Crystal	Symmetry	System	Functional	Remark	Maximum zone-center phonon frequency (no LO-TO splitting) [cm-1]	measured
AuGaSTe	Cc	-	HSE06	without LO-TO splitting	381	-
monoclinic NaInZrSe3	No. 11	-	PET-OMat-S (machine-learned potential)	without LO-TO splitting	220	-
monoclinic ScBiO3	No. 9	biaxially strained by -1.5% in the (001) plane	PET-OMAD-S (machine-learned potential)	without LO-TO splitting	655	-
trigonal CdSn2Se2Te	No. 156	biaxially strained by -1.5% in the (0001) plane	PBEsol	without LO-TO splitting	151	-
CuAl2-type In2Cu	No. 140	-	LDA	without LO-TO splitting	177	-
monoclinic VZnBr4	No. 12	-	rVV10	not the ground state; without LO-TO splitting	234	-
D022 VNi3	I4/mmm	+1.12% shear strain between [100] and [001]	MEAM (force field)	without LO-TO splitting	426	-
orthorhombic antimony selenide	-	biaxially strained by -2% in the (100) plane	PET-OMat-S+D3(BJ) (machine-learned potential)	without LO-TO splitting	214	unstrained Sb2Se3 (orthorhombic Pbnm, Pnma): highest zone-centre phonon = 213.3 cm⁻¹ (single crystal, Raman spectroscopy)
tetragonal BaLaS2F	No. 129	-	PBEsol	without LO-TO splitting	365	-
hexagonal Cu3Sn	No. 194	biaxially strained by +3% in the (11-20) plane	HISS	without LO-TO splitting	198	-
orthorhombic P2OS2	No. 36	-	r²SCAN+D3(BJ)	without LO-TO splitting	1170	-
Ni2AuSn2	P3m1	at 12 GPa	r2SCAN	without LO-TO splitting	275	-
cubic Mg6ZrS8	No. 225	-	r2SCAN	without LO-TO splitting	362	-
W2Mo2Si7Ge	I4mm	-	r2SCAN	without LO-TO splitting	438	-
ZnPd3	I4/mmm	-	HSE06	without LO-TO splitting	214	-
rhombohedral Sc3In2Al2N7	No. 166	biaxially strained by -2% in the (0001) plane	HSE06	without LO-TO splitting	764	-